Calculations on NbWTiC3 (P3m1) with HSE06 (remark: without LO-TO splitting) yield a highest Γ-point phonon frequency of 725 1/cm.

With PET-MAD-S 1.6 (machine-learned potential), we obtain for orthorhombic NbW2MoB4 (Amm2) a ΔH_f of -0.56 eV atom⁻¹.

With HISS, we obtain for orthorhombic Ti3VW2Rh3Ga3 (Imm2) (remark: not the ground state) a volume of 14.6 Å^3/atom.

With HSE06, we obtain for hexagonal TiMoCN (P-6) (with the lattice vectors of ZrMoCN) a calculated band gap E_g of 0.00 eV.

Calculations on Mg2ZnO3 (Cc) (-1.2% biaxial strain in the (001) plane) with PBEsol yield a volume of 11.7 Å^3/atom.

Experimentally, unstrained MnCoNiSn (F-43m) has a saturation moment per atom of 1.2 μB (5 K, magnetisation isotherm to 50 kOe). With PBEsol+SOC, we obtain for quaternary Heusler MnCoNiSn (F-43m) ((001) in-plane biaxial strain of -1%) a magnetic moment per atom of 1.22 μB per atom.

Calculations on rhombohedral VB2 (R-3m) (+0.8% uniaxial deformation along [0001]) with SevenNet-0 (machine-learned potential) yield a minimum optical phonon frequency ω_min at the Γ point (imaginary modes negative) of 171.4 1/cm.

In experiments on unstrained Ta2O5 (Amm2), the band gap is 4.0 eV (powder, diffuse reflectance). With HISS+SOC, we obtain for monoclinic Ta2O5 (C2/m) (ε_biax = +2% in the (100) plane, all other strains zero) a calculated lowest direct band-gap energy E_dir of 5.549 eV.

With PBEsol, we obtain for monoclinic Cd3Hg3Se2Te2S2 (Cm) a shear sound speed (polycrystalline) of 1.451 km s⁻¹ and an elastic Debye temperature θ_D of 158.3 K.

Calculations on In3BSb4 (I-42m) with HSE06 yield a volume of 29.8 Å^3/atom.

In the lab, TiSe2 (P-3m1) shows a band gap of 0.07 eV. With AM05, we obtain for tetragonal TiSe2 (P42/mnm) a calculated band gap E_g of 0.00 eV.

With r2SCAN, we obtain for triclinic GaB4As3PSb (P1) (-0.8% uniaxial deformation along [100]) a cell length a of 4.982 Å, a lattice parameter b of 6.103 Å, a lattice constant c of 6.116 Å, a calculated density of 5.235 g cm⁻³, an avg. NN distance r_NN of 2.086 Å and a min. B–1NN distance of 1.985 Å.

With r2SCAN, we obtain for CsMg2Zn2As3 (Pmmm) a volume of 25.0 Å^3/atom.

Calculations on rhombohedral AgLi4NBr2 (R-3m) with PBEsol+D3(BJ) yield a minimum optical phonon frequency ω_min at the Γ point (imaginary modes negative) of 64.36 1/cm.

Calculations on tetragonal NaK2OCl (P4/mbm) with LDA (remark: doubtful) yield a hole eff. mass (directional harmonic avg.) of 1.284 m₀.

Calculations on rhombohedral CaZnSi2 (R-3m) (with the lattice vectors of CaZnGa2) with LDA yield a density of electronic states g(E) within roughly 0.2 eV on either side of the Fermi level of 0.389 states/eV per atom and a Fermi velocity averaged over the Fermi surface of 6.731 10⁵ m/s.